{"compound": "CaGa2O(BO3)2", "space_group": "R32", "method": "r2SCAN", "calculated density [g/cm³]": 3.15, "energy above the convex hull of competing phases [meV/atom]": 47, "atomisation energy per atom [eV per atom]": 5.87}
{"compound": "LiFe4Se4", "space_group": "Cmm2", "method": "r2SCAN", "net spin moment [μ_B/atom]": 0.00}
{"compound": "BaSbO2(OH)3", "space_group": "P-1", "method": "r2SCAN+rVV10", "mean atomic volume [Å^3/atom]": 11.2}
{"compound": "Cs3BO3", "space_group": "Cmcm, #63", "system": "spin polarization neglected", "method": "PBE", "ΔEf [eV per atom]": -1.83}
{"compound": "Ba2Yb(BO3)2", "space_group": "C2/m, #12", "method": "r2SCAN", "net spin moment [μ_B/atom]": 0.00}
{"compound": "Li3TaS4", "space_group": "I-42m, #121", "method": "HSE06", "calculated Eg (direct) [eV]": 4.02, "calculated density [g/cm³]": 3.15, "energy above the convex hull of competing phases [meV/atom]": 20}
{"compound": "KCrCl3", "space_group": "C2/c", "method": "r2SCAN+U", "maximum atomic magnetic moment μ_max [μB]": 3.48, "μ_0M_s [T]": 0.38, "lowest energy among non-FM spin configurations, referenced to FM [meV per magnetic atom]": 6.3}
{"compound": "Ti2VC3", "space_group": "Immm, #71", "method": "r2SCAN", "net spin moment [μ_B/atom]": 0.00}
{"compound": "CaMgPb", "space_group": "Pnma, #62", "method": "r2SCAN", "net spin moment [μ_B/atom]": 0.00}
{"compound": "La2BiH3", "space_group": "P-3m1, #164", "method": "r2SCANh", "mean atomic volume [Å^3/atom]": 19.0}
{"compound": "Ba2LaBiO6", "space_group": "P21/c, #14", "method": "PBE", "calculated density [g/cm³]": 6.85, "energy above the convex hull of competing phases [meV/atom]": -64, "atomisation energy per atom [eV per atom]": 5.29}
{"compound": "ordered PbBr1.25Cl0.75", "space_group": "Pm, #6", "method": "r2SCAN+rVV10", "net spin moment [μ_B/atom]": 0.00}
{"compound": "Rb2Co2O5", "space_group": "R-3m, #166", "method": "r2SCAN+U", "net spin moment [μ_B/atom]": 0.00}
{"compound": "Mn6PdAu2", "space_group": "I4/mmm, #139", "method": "r2SCAN", "net spin moment [μ_B/atom]": 0.00}
{"compound": "AlNbO4", "space_group": "Cmcm, #63", "method": "r2SCAN+rVV10", "calculated density [g/cm³]": 4.26, "energy above the convex hull of competing phases [meV/atom]": 148, "atomisation energy per atom [eV per atom]": 6.64}
{"compound": "SiClF3", "space_group": "Cmc21, #36", "method": "HSE06", "calculated Eg (direct) [eV]": 8.03}
{"compound": "hexagonal NbB2", "method": "PBE", "mean atomic volume [Å^3/atom]": 9.3}
{"compound": "Cs2CrI4", "space_group": "Cmce", "system": "bands: r2scan", "method": "constrained RPA (on r2SCAN's bands without spin)", "partially screened Coulomb interaction U of the frontier d bands (cRPA) [eV]": 3.6, "on-site exchange interaction J of the frontier d bands in the constrained random-phase approximation [eV]": 0.41, "U_cRPA/W for the frontier d states": 1.26, "energy cost of moving an electron between two ions divided by the hopping broadening of its orbitals": 1.25}
{"compound": "Zr2NiRh5B", "space_group": "I4mm, #107", "method": "r2SCAN", "ΔEf [eV per atom]": -0.83}
{"compound": "K2Pb2TeSe2", "space_group": "C2/c, #15", "method": "PBEsol", "calculated density [g/cm³]": 5.04}
{"compound": "Rb3InP2", "space_group": "Ibam, #72", "method": "HSE06", "calculated VBM–CBM gap [eV]": 1.27}
{"compound": "CrNbO4", "space_group": "Pnc2, #30", "method": "r2SCAN+rVV10", "calculated density [g/cm³]": 5.44, "atomisation energy per atom [eV per atom]": 6.41}
{"compound": "Sr2ZnP2", "space_group": "Cmc21", "method": "PBE", "ΔEf [eV per atom]": -0.96}
{"compound": "U5SiSb3", "space_group": "P63/mcm", "method": "PBE", "ΔEf [eV per atom]": -0.22}
{"compound": "HfOs", "space_group": "Pm-3m", "method": "a learned potential, at 300 K with vibrations, on a structure that the potential relaxed and DFT didn't", "finite-temperature volume V at 300 K (MLIP, vibrations included) [Å^3/atom]": 17.12, "experimental value": "volume 16.99 Å³/atom (diffraction)"}
{"compound": "Sc2OsPb", "space_group": "P4/mmm, #123", "method": "r2SCAN", "mean atomic volume [Å^3/atom]": 20.8}
{"compound": "Rb3Ru2Br9", "space_group": "R3m", "method": "r2SCAN", "calculated Eg (direct) [eV]": 0.61}
{"compound": "LaAuAs", "space_group": "P63/mmc, #194", "method": "r2SCAN", "B0 [GPa]": 78}
{"compound": "Ca4BiBr5", "space_group": "C2/m", "method": "r2SCAN+rVV10", "mean atomic volume [Å^3/atom]": 33.0}
{"compound": "CrNiSi", "space_group": "Imma, #74", "method": "r2SCAN", "net spin moment [μ_B/atom]": 0.00}
{"compound": "TlAuSe", "space_group": "Pmma, #51", "method": "PBEsol", "calculated density [g/cm³]": 9.32, "density of states at the Fermi energy [per eV per atom]": 0.11}
{"compound": "BaRhSi", "space_group": "P4/nmm", "method": "optB86b-vdW", "density of states at the Fermi energy [per eV per atom]": 0.817}